Ge6STe5 [No. 164] was studied in DFT (r2SCAN), where its formation energy equals 0.00 eV/atom.
HfTiO4 [No. 109] was studied in DFT (r2SCAN), where its formation energy equals -3.52 eV/atom. In the lab, HfTiO4 (orthorhombic alpha-PbO2 type, disordered, Pbcn) shows a formation enthalpy of -2034 kJ/mol (powder, 298 K, oxide-melt solution calorimetry with tabulated oxide enthalpies).
Sn2Cu [C2/c] was studied in HSE12, where its volume equals 22.1 Å³/atom.
BeZnSeTe [Pmm2] (+0.5% uniaxial strain along [001]) was studied in DFT (r2SCAN), where its energy relative to the unstrained cell equals 0.108 meV/atom and its uniaxial stress, positive in tension equals 0.332 GPa.
ZrMoN [No. 129] (-0.5% uniaxial strain along [110]) was studied in TM, where its density of states within about 0.2 eV of the Fermi level equals 0.426 states/eV per atom.
Within DFT (r2SCAN), ScAgSSe [No. 8] (-2% biaxial strain in the (010) plane) is found to have a longest distance from Ag to its first shell of neighbours of 2.845 Å and a strain normal to the (010) plane of 1.543 %.
Within DFT (r2SCAN), Pd5Sn [No. 5] (on the lattice of Ag5Sn) (remark: without LO-TO splitting) is found to have a highest zone-center phonon of 127 cm-1.
Rb2LiIrI6 [No. 164] was studied in DFT-PBEsol, where its elastic constant C33 equals 16.43 GPa, its elastic constant C44 equals 0.64 GPa, its highest zone-centre vibration of the computed cell equals 239.1 cm⁻¹ and its Poisson's ratio (Hill average) equals 0.354.
tetragonal perovskite SrHfO3 (+0.75% biaxial strain in the (110) plane) was studied in DFT-PBEsol, where its lowest optical phonon at the zone centre (negative if imaginary) equals -75.33 cm⁻¹, its mean electronic relative permittivity equals 4.484 and its long-wavelength refractive index (mean over directions) equals 2.118.
Sc2TiN2 [No. 166] was studied in DFT-PBEsol, where its calculated band gap equals 0.00 eV.
Hf2Zr4B3C [No. 5] was studied in DFT-PBEsol, where its volume equals 16.1 Å³/atom.
Within DFT (r2SCAN), Cd2Sn3O8 [No. 12] (at 1.5 GPa) is found to have a longest distance from Cd to its first shell of neighbours of 2.380 Å and a change in volume of -1.355 %.
W3Mo3SnGe [No. 146] was studied in HISS, where its calculated band gap equals 0.00 eV.
Within DFT (r2SCAN), In4Bi [P-3m1] (+1.6% uniaxial strain along [1-100], other dimensions held) (remark: without LO-TO splitting) is found to have a highest zone-center phonon of 109 cm-1.
KNaCd2BiAs [No. 44] was studied in DFT-PBEsol, where its bulk modulus equals 23 GPa.
Sc2Rh2Zn [No. 71] was studied in MS-PBEl (remark: doubtful: it includes the strain energy of another functional's geometry), where its formation energy equals -0.78 eV/atom.